Calculated properties

Task: estimate the r2SCAN+rVV10 result for MoMgSe4 (#15) (+3% (010) biaxial strain, out-of-plane dimension fixed).
Answer: lowest zone-center optical phonon frequency (negative if imaginary) -34.75 cm^-1

Task: estimate the GGA-PBEsol result for ZnHg2CdS4 (#8) (-1% uniaxial strain parallel to [100]).
Answer: lowest zone-center optical phonon frequency (negative if imaginary) 22.77 cm^-1

Task: estimate the HSE result for FeMn3Hf2 (#166) (remark: doubtful).
Answer: lowest zone-center optical phonon frequency (negative if imaginary) 98.75 cm^-1

Experiment gives Si3N4 (P63/m) a thermal conductivity of 0.3 W/(cm K) (β, ceramic, 298 K, hot-pressed), a thermal conductivity of 69 W/(m K) (in the basal plane, 300 K) and a thermal conductivity of 180 W/(m K) (β, single crystal, along c, single grain within a sintered ceramic, thermoreflectance microscopy).
Task: estimate the r²SCAN result for β-Si3N4 (#176).
Answer: lowest zone-center optical phonon frequency (negative if imaginary) 185.2 cm^-1, directionally averaged lattice thermal conductivity κ_L at 300 K 199.6 W/(m K), phonon thermal conductivity perpendicular to the c-axis at 300 K 136.2 W/(m K), phonon thermal conductivity along the c-axis at 300 K 326.4 W/(m K) and direction-averaged lattice contribution to the thermal conductivity at 300 K with every element isotopically pure 210.2 W/(m K)

Q: What does HISS give for Al4Pt (#166) (lattice fixed to that of NiAl4)?
A: The lowest zone-center optical phonon frequency (negative if imaginary) is 101.3 cm^-1.

Q: What does CHGNet 0.3.0 (machine-learned potential) give for KCsH2I4 (#97) (under 1.5 GPa)?
A: The lowest zone-center optical phonon frequency (negative if imaginary) is -833.0 cm^-1.

Task: estimate the HSE result for SnV2 (#139) ((100) in-plane biaxial strain of +2%).
Answer: lowest zone-center optical phonon frequency (negative if imaginary) 166.2 cm^-1

Q: What does GGA-PBEsol give for Sc2SeI4 (#139)?
A: The lowest zone-center optical phonon frequency (negative if imaginary) is -100.0 cm^-1.

Q: What does r2SCAN+D3(BJ)-ATM give for hexagonal Al4SiC4 (+0.75% uniaxial strain parallel to [11-20])?
A: The lowest zone-center optical phonon frequency (negative if imaginary) is 84.86 cm^-1, the ε_∞ (isotropic average) is 7.119 and the mean long-wavelength refractive index is 2.668.

Q: What does HSEsol give for Cu3Ga (#221)?
A: The lowest zone-center optical phonon frequency (negative if imaginary) is 157.5 cm^-1.

Task: estimate the HSE result for MgRuY2 (#123).
Answer: lowest zone-center optical phonon frequency (negative if imaginary) 89.91 cm^-1

Q: What does r²SCAN give for BiZrY (#139) (lattice fixed to that of ScZrBi)?
A: The lowest zone-center optical phonon frequency (negative if imaginary) is 66.91 cm^-1.

Q: What does r²SCAN give for Sr2Mn2OSe2F2 (I4/mmm)?
A: The lowest zone-center optical phonon frequency (negative if imaginary) is 63.86 cm^-1.

Q: What does GGA-PBEsol give for AlIn3P2As2 (#38)?
A: The lowest zone-center optical phonon frequency (negative if imaginary) is 43.54 cm^-1.

Q: What does GGA-PBEsol give for LaAuSe2 (Pnnm)?
A: The lowest zone-center optical phonon frequency (negative if imaginary) is 11.32 cm^-1.

Q: What does PET-OMat-S (machine-learned potential) give for ZnCoEr (#74)?
A: The lowest zone-center optical phonon frequency (negative if imaginary) is 50.51 cm^-1.